First-principles data

CdMn2SnO6 in R3, No. 146 by PBEsol+U => net magnetic moment μ 0.80 μB/atom
CsCl-type ScZn by r²SCAN => mass density 4.960 g/cc, ⟨dNN⟩ 2.884 Å, length of lattice vector a 3.330 Å, average nearest-neighbor distance at the 8-coordinate Sc site 2.884 Å [expt.: a = 3.35 Å (diffraction)]
MoRh2 in Immm, No. 71 by HSE (remark: without LO-TO splitting) => highest phonon wavenumber at q = 0 (without LO–TO splitting) 224 cm-1
Sc2Hf3N4 in P-3m1 by HSE (remark: doubtful: it includes the strain energy of another functional's geometry) => enthalpy of formation -1.79 eV atom⁻¹
EuMn2P2 in P-3m1, No. 164 by r²SCAN => V/N 18.2 Å3/atom
Bi3O4Br in P4/mmm by HSE => theoretical smallest direct gap 2.668 eV, median of the optical transition energies 7.274 eV
GeBi2Te4 in R-3m, No. 166 by r2SCAN+rVV10 => enthalpy of formation -0.19 eV atom⁻¹ [expt.: formation enthalpy -114 kJ/mol]
A15 Cr3Ge by v2-sregTM => electronic density of states near the Fermi level (within about 0.2 eV) 0.772 states/eV per atom
BaAgIBr2 in C2/m, No. 12 by r²SCAN => hole effective mass (harmonic mean over directions) 0.977 mₑ, highest Γ-point phonon frequency of the simulation cell 143.3 cm-1, mixing enthalpy with respect to C2/m BaAgI3 and C2/m BaAgBr3 17.49 meV per atom
GaAlNP in P3m1, No. 156, -0.75% axial strain in the [11-20] direction by HSE => V/N 15.2 Å3/atom
NaGaTe2 in I-42d, No. 122 by TPSSh => theoretical band gap 2.18 eV
AuPSeS in P1, No. 1 by rVV10 => highest Γ-point phonon frequency of the simulation cell 600.9 cm-1, mixing enthalpy with respect to Cm AuPS2 and Cm AuPSe2 4.280 meV per atom